- Tm2S3 in Pnma: r2SCANh atomic volume 20.5 Å³/atom; vs measured: Tm2S3 (R-3c): volume = 24.11 Å³/atom (diffraction)